{"formula": "cesium tin triiodide", "sg": "#62", "xc": "HSE06+D3", "remark": "it relaxed far from the starting structure", "calculated direct band gap [eV]": 1.02}
{"formula": "BaLa2In2Se7", "sg": "#55", "xc": "optB86b-vdW", "calculated direct band gap [eV]": 0.65}
{"formula": "RbY(TeO3)2", "sg": "#62", "xc": "HSE06, corrected for spin-orbit coupling", "calculated direct band gap [eV]": 4.47}
{"formula": "α-tellurium dioxide", "sg": "#92", "case": "r2SCAN-optimized structure", "experiment": "smallest direct gap = 3.79 eV (alpha-TeO2 (paratellurite), powder, diffuse reflectance spectroscopy)", "xc": "G0W0@r2SCAN", "calculated direct band gap [eV]": 4.68}
{"formula": "potassium triniobate", "sg": "#63", "case": "r2SCAN-optimized structure", "xc": "HSE06 with spin-orbit coupling", "calculated direct band gap [eV]": 4.26}
{"formula": "thallium vanadium sulfide", "sg": "#217", "experiment": "band gap = 1.76 eV (cubic, photoconductivity)", "xc": "optB88-vdW", "calculated direct band gap [eV]": 1.91}
{"formula": "phenacite (beryllium silicate)", "experiment": "band gap = 8.5 eV (single crystal, 300 K, estimate from VUV reflection and luminescence excitation spectra)", "xc": "HSE06", "calculated direct band gap [eV]": 7.97}
{"formula": "cubanite (CuFe2S3)", "sg": "#62", "xc": "PBE0", "calculated direct band gap [eV]": 2.70}
{"formula": "neodymium sesquitelluride", "sg": "#62", "case": "using the r2SCAN-rVV10 relaxed structure", "experiment": "Nd2Te3 (Th3P4 type, I-43d): band gap = 0.6 eV", "xc": "r2SCAN0", "remark": "4f levels left out", "calculated direct band gap [eV]": 1.16}
{"formula": "Sr2SnSe5", "sg": "#18", "case": "using the r2SCAN-rVV10 relaxed structure", "xc": "G0W0@r2SCAN", "calculated direct band gap [eV]": 2.09}
{"formula": "monoclinic HfO2", "sg": "P21/c", "experiment": "smallest direct gap = 5.61 eV (monoclinic, powder, 300 K, diffuse reflectance)", "xc": "vdW-DF-cx", "calculated direct band gap [eV]": 4.11}
{"formula": "Ba3V4O13", "sg": "#15", "xc": "r2SCAN+rVV10", "calculated direct band gap [eV]": 3.43}